Task: estimate the revPBE result for ErS [Fm-3m] (remark: not the ground state).
Answer: net magnetization 1.2 μB/atom

Q: What does revPBE give for monoclinic MnCoAs₄ [P2/m]?
A: The net magnetization is 0.1 μB/atom.

Task: estimate the PBE result for CrCdSTe [P3m1] (+1% uniaxial strain along [1-100]).
Answer: net magnetization 0.9 μB/atom

Task: estimate the LDA result for Fe2MnNi2 [R-3m] (remark: doubtful).
Answer: net magnetization 0.5 μB/atom

Q: What does WC give for WCrO6 [P4/mmm] (-1% biaxial strain in the (001) plane)?
A: The net magnetization is 0.0 μB/atom.

Q: What does LDA give for Fe3Mn [R-3m]?
A: The net magnetization is 1.6 μB/atom.

Q: What does PBE give for rhombohedral NiFe [R3̄m] (ε_[112̄0] = -1%, uniaxial)?
A: The net magnetization is 1.5 μB/atom.
In the lab, unstrained Fe0.5Ni0.5 (alloy, Fm-3m) shows a saturation moment per atom of 1.65 μB (magnetisation).

Q: What does PBEsol give for a two-dimensional structure of chromic iodide (+1.5% equibiaxial in-plane strain)?
A: The net magnetization is 0.8 μB/atom.

Task: estimate the PBE+U result for AgCoNiF6 [P42nm].
Answer: net magnetization 0.0 μB/atom

Task: estimate the r²SCAN result for RbFeTe2 [C2/c] (-0.75% biaxial strain in the (100) plane).
Answer: net magnetization 0.0 μB/atom

Task: estimate the r²SCAN result for triclinic Ag₅MnF₈ [P1̄].
Answer: net magnetization 0.3 μB/atom

Q: What does PBE give for tetragonal TiV [I4₁/amd] (same cell size and shape as TiNb)?
A: The net magnetization is 0.3 μB/atom.

Task: estimate the PBE+U result for monoclinic FeSn₃O₂F₁₀ [C2/m].
Answer: net magnetization 0.3 μB/atom

Q: What does PW91 give for nickel?
A: The net magnetization is 0.6 μB/atom.
Experimentally, Ni (Fm-3m) has a saturation moment per atom of 0.6 μB (bulk value).

Q: What does PBE give for trigonal LiFeS₂ [P3̄m1] (under +3.6% shear between [0001] and [11̄00])?
A: The net magnetization is 0.2 μB/atom.

Task: estimate the r²SCAN result for Ca2NiF6 [Cmce].
Answer: net magnetization 0.2 μB/atom

Q: What does PBEsol give for FeCoNi [Imm2] (+0.5% uniaxial strain along [010])?
A: The net magnetization is 1.6 μB/atom.
In the lab, unstrained Fe0.333Co0.333Ni0.333 (alloy, Fm-3m) shows a saturation moment per atom of 1.702 μB (5 K, SQUID magnetometry).

Q: What does PBEsol give for tetragonal Au₂MnSnS₄ [I4̄2m]?
A: The net magnetization is 0.6 μB/atom.

Q: What does PBEsol give for cubic manganese nickel nitride [Pm3̄m] (ε_[001] = +1.5%, uniaxial)?
A: The net magnetization is 1.5 μB/atom.

Q: What does PBE give for a sheet of VCl3 (on the lattice of CrCl3)?
A: The net magnetization is 0.5 μB/atom.

Task: estimate the HSE06 result for a two-dimensional structure of manganous chloride (same cell size and shape as MgCl₂).
Answer: net magnetization 1.7 μB/atom

Task: estimate the WC result for cubic GdPt₄In [F4̄3m] (biaxially strained by +1.5% in the (001) plane).
Answer: net magnetization 1.2 μB/atom

Task: estimate the revTPSS result for rhombohedral Sc₂Fe₁₇C₃ [R3̄m] (ε_[0001] = +2.4%, uniaxial).
Answer: net magnetization 1.5 μB/atom

Q: What does PBE give for B2 NiMn [Pm-3m]?
A: The net magnetization is 2.2 μB/atom.

Task: estimate the PBEsol result for BiVTe4 [P2/m] (-1.2% biaxial strain in the (001) plane).
Answer: net magnetization 0.1 μB/atom

Q: What does PBE give for tetragonal La₂ScTiO₆ [P4/mmm] (same cell size and shape as La₂ScAlO₆)?
A: The net magnetization is 0.0 μB/atom.

Q: What does PBE give for tetragonal CaCr₄Zn₈ [I4/mmm]?
A: The net magnetization is 0.0 μB/atom.

Task: estimate the rSCAN result for cubic Au₃Ni [Pm3̄m] (same cell size and shape as Pt₃Ni) (remark: doubtful).
Answer: net magnetization 0.0 μB/atom

Task: estimate the PBEsol result for rhombohedral Fe₆GeAs [R3̄m].
Answer: net magnetization 1.2 μB/atom

Q: What does r²SCAN give for cubic CoTiF₆ [Fm3̄m] (remark: not the ground state)?
A: The net magnetization is 0.4 μB/atom.

Q: What does LDA give for MnPdTe2 [P-3m1] (-1.5% uniaxial strain along [0001], other dimensions held)?
A: The net magnetization is 0.9 μB/atom.

Q: What does PBE+U give for monoclinic Co₄CrSiO₈ [C2]?
A: The net magnetization is 0.1 μB/atom.